Simulation summary

orthorhombic tridymite (SiO2) (space group C222_1, No. 20), [001], [100] shear strain component = +5.4%
functional: hybrid DFT (HSE06)
computed Eg (direct): 7.399 eV
total energy per atom referenced to zero strain: 3.578 meV/atom
shear stress: 1.383 GPa
measured: unstrained SiO2 (P42/mnm): optical gap = 8.75 eV (single crystal, 290 K, optical absorption threshold)